Formula; Symmetry; System; observed; Theory; Remark; Calculated band gap [eV]
beryllium telluride; F-43m; +1.6% biaxial strain parallel to (111); unstrained BeTe (zinc blende, F-43m): band gap 2.8 eV (300 K, indirect, optical reflection); B3PW91; -; 3.05
V3Mo2Cr4; P-3m1; at 10 GPa; -; BEEF-vdW; -; 0.00
Ru3PtNiAl5; P4mm; +3% shear, axes [001] and [100]; -; HSE06; -; 0.00
Li5HF4; R-3m; +4.5% biaxial strain parallel to (0001), zero out-of-plane strain; -; LDA; -; 4.81
beta-elemental tin; -; +2.25% shear, axes [110] and [001]; unstrained Sn (I41/amd): band gap 0 eV (a metal, no gap); optB86b-vdW; -; 0.00
Ti3VRu2Si4; Amm2; -; -; r²SCAN; -; 0.00
SnSeTe; I212121; -; -; PBEsol; doubtful: it relaxed to a cell whose proportions differ from the given one's by over 8%; 0.46
ZrTaV6; Amm2; on the lattice of ZrTaNb6; -; HSEsol; -; 0.00
Sn2GePb; P-6m2; +0.8% biaxial strain parallel to (10-10); -; r²SCAN; -; 0.00
Co2Ni2Cu3; Imm2; under an applied pressure of 8 GPa; -; HISS; -; 0.00
CaSn2Te3; P-3m1; +2% biaxial strain parallel to (0001); -; HSE06; -; 0.95
InTe; Fm-3m; +1% uniaxial strain along [110]; unstrained InTe (I4/mcm): band gap 0.22 eV (polycrystal, optical absorption); HSE03; -; 0.00
C14H10As4; P-1; -; -; r²SCAN+D4; -; 1.09
In2F3; C2/m; -; -; HSE06; -; 2.03
C6H8N2O2; P21/c; -1% biaxial strain in the (010) plane; -; r²SCAN0; -; 4.08
HfSn2PtS8; P3m1; -; -; r²SCAN+rVV10; -; 1.08
Sc2SbSe; R-3m; -3.6% biaxial strain in the (11-20) plane; -; r²SCAN-L; -; 0.00
SrRh4P3; P4/mmm; +3.6% shear, axes [110] and [001]; -; HSE06; -; 0.00
CaCu; Pm-3m; in the CaZn lattice; -; r²SCAN; -; 0.00
C16H10ZnN4O2; P-1; -1.2% strain applied along the [100] axis; -; GAM; -; 2.56
Sr2CuO2ClI; I4mm; -; -; PBEsol; -; 0.00
kyanite (Al2SiO5); P-1; +1.5% uniaxial strain along [010]; unstrained Al2SiO5 (kyanite, P-1): band gap 9.4 eV (300 K, normal-incidence specular reflectance); evGW0@r²SCAN; -; 9.00
Ba4IrO6; R-3c; -; -; HLE17; -; 0.00
Ag5Au3; Amm2; -; -; BEEF-vdW; -; 0.00